According to PBEsol, HfCoSi [F-43m] (-0.75% biaxial strain in the (110) plane) has a calculated band gap of 0.00 eV.
At the HSE06@PBE level, beta-Si3N4 shows a calculated band gap of 5.78 eV. Experimentally, Si3N4 (amorphous) has a band gap of 5.0 eV (stoichiometric).
At the HSE06 level, ScInSi2O7 [#5] shows a calculated band gap of 5.48 eV.
According to WC, In2Ga2As3Sb [#160] has a calculated band gap of 0.00 eV.
According to PBE, MoSiC2 [#156] (+0.8% (0001) biaxial strain) has a calculated band gap of 0.00 eV.
According to PBEsol, AuCuSn2 [#164] (+3% [0001] uniaxial strain) has a calculated band gap of 0.00 eV.
According to LAK, PbGe7 [Pmm2] has a calculated band gap of 0.00 eV.
According to PBEsol, NbO2 [#141] has a calculated band gap of 0.00 eV. In experiments on NbO2 (I41/a), the band gap is 0.88 eV.
At the PW91 level, ordered AlP0.5As0.5 [#156] (uniaxial strain ∥ [0001]: -3%, transverse dimensions constant) shows a calculated band gap of 1.61 eV.
According to vdW-DF-cx, K3RbSeS4 [#160] has a calculated band gap of 1.36 eV.
According to HSE06@PBE, Hf2ZrSe6 [#164] ((0001)-plane biaxial strain: +1.6%, cell clamped out of plane) has a calculated band gap of 1.09 eV.
According to LDA (VWN), V2SSe2 [#164] (pressure: 4 GPa) has a calculated band gap of 0.00 eV.
According to HSE06, TiSn3S8 [#166] (+2.25% (0001) biaxial strain) has a calculated band gap of 1.33 eV.
According to PBE, orthorhombic perovskite NaTaO3 [#62] has a calculated band gap of 2.62 eV. When it is measured, the band gap is 4.0 eV (perovskite, powder, diffuse reflectance).
According to PBEsol, Y2Sc3N5 [#12] (-0.8% [100] uniaxial strain) has a calculated band gap of 0.00 eV.
At the PBE level, Zn5C2Te [#189] (-2% (0001) biaxial strain) (remark: doubtful: the gap is so narrow that the bands may be crossed or inverted) shows a calculated band gap of 0.09 eV.